Calculated properties

Calculations on Co3Mn (space group Pm-3m) with MEAM (force field) yield a lowest optical-branch frequency at the BZ center (negative for an imaginary mode) of 182.2 cm⁻¹.
Experiment gives SiO2 (rutile type, P42/mnm) a bulk modulus of 313 GPa (single crystal, single-crystal XRD compression). With MACE-MPA-0+D3(BJ) (machine-learned potential), we obtain for SiO2 (space group Fd-3m, No. 227) a bulk modulus of 148 GPa.
With DFT (PBEsol), we obtain for Cd4HgSe5 (space group P3m1, No. 156) a V/N of 28 Å^3/atom.
With WC, we obtain for a sheet of TaTe2 a density of states N(E) averaged over approximately E_F ± 0.2 eV of 1.020 states/eV per atom.
Calculations on CoNi2Si6 (space group P-3m1, No. 164) (+2.4% uniaxial strain along [0001]) with DFT (PBEsol) (remark: doubtful) yield a strain-induced change in total energy of 5.985 meV/atom.
With DFT (r2SCAN), we obtain for BaSrTi2O6 (space group I4mm, No. 107) (remark: doubtful: it includes the strain energy of another functional's geometry) an enthalpy of formation of -3.4 eV per atom.
With DFT (LDA), we obtain for MnCoPd3Pt3 (space group Pmm2, No. 25) a density of states N(E) averaged over approximately E_F ± 0.2 eV of 1.342 states/eV per atom, a spin polarization around the Fermi energy of -38.79 % and a largest on-site spin moment of 3.769 Bohr magnetons.
Calculations on BaSrTiRuO6 (space group P4mm, No. 99) with vdW-DF2 (remark: doubtful) yield a total magnetic moment per atom of 0.0 μB per atom.
With DFT (LDA), we obtain for SrCaO2 (space group R-3m, No. 166) (+2.4% uniaxial strain along [0001], other dimensions held) a strain-induced change in total energy of 5.588 meV/atom and a tension-positive uniaxial stress of 5.060 GPa.
Calculations on Ruddlesden-Popper Sr2TiO4 (space group I4/mmm) (-1.5% biaxial strain in the (100) plane) with DFT (PBEsol) yield a theoretical direct gap E_g,dir of 2.132 eV.
Calculations on CuGaSSe (space group Cc, No. 9) with PET-OMat-S (machine-learned potential) yield a bulk modulus of 67 GPa.
With SevenNet-l3i5 (machine-learned potential), we obtain for La6ZnSnC2 (space group P4/mmm, No. 123) a V/N of 29 Å^3/atom.
With DFT (PBEsol), we obtain for Na4BaS2Br2 (space group P4/mmm) (on the lattice of Na4BaS2I2) an average nearest-neighbor distance of 2.884 Å and a mean distance between the Br site and its first-shell neighbors of 3.340 Å.
Calculations on MgMnSe2 (space group I41/amd) with r2SCAN+rVV10 yield a largest on-site spin moment of 4.442 Bohr magnetons.
With hybrid DFT (HSE06), we obtain for Al3NP2 (space group I-4m2, No. 119) a theoretical direct gap E_g,dir of 1.603 eV.
With DFT (PBE), we obtain for a sheet of SnCl2 a theoretical electronic band gap of 2.4 eV.
With DFT (LDA), we obtain for CoAl2 (space group P-3m1, No. 164) (no spin) a V/N of 13 Å^3/atom.
Calculations on HfNbCN (space group P4/mmm, No. 123) (+1.5% biaxial strain in the (001) plane, other dimensions held) with DFT (PBE) yield a theoretical electronic band gap of 0.0 eV.
With DFT (PBE), we obtain for a sheet of NbSeS (remark: doubtful) an E_vac − E_F of 5.7 eV.
In experiments on CrSBr (Pmmn), the ordered moment is 3.09 μB (for Cr, at 1.8 K, by neutron diffraction, on a powder). Calculations on CrSBr (space group Pmmn, No. 59) (-0.8% uniaxial strain along [001]) with rSCAN yield a largest on-site spin moment of 2.876 Bohr magnetons.
With PET-OMat-S (machine-learned potential), we obtain for NaLiCu2Se2 (space group P4mm, No. 99) an enthalpy of formation of -0.6 eV per atom.
With RPBE, we obtain for PdTeSe (space group C2/m, No. 12) (+1.5% uniaxial strain along [010]) a density of states N(E) averaged over approximately E_F ± 0.2 eV of 0.458 states/eV per atom.
With DFT (PBEsol), we obtain for In2GaN3 (space group I4/mmm, No. 139) a stiffness matrix element C33 of 286.4 GPa, a stiffness matrix element C44 of 133.1 GPa, a polycrystalline Poisson's ratio ν (Hill average) of 0.252, a polycrystalline longitudinal sound velocity of 6.374 km s⁻¹, a transverse sound velocity v_t of the polycrystalline aggregate of 3.669 km s⁻¹ and a Debye temperature from elastic wave velocities of 535.0 K.
Calculations on Sc4YN5 (space group I4/mmm, No. 139) (-0.5% uniaxial strain along [001]) with DFT (PBEsol) yield a V/N of 12 Å^3/atom.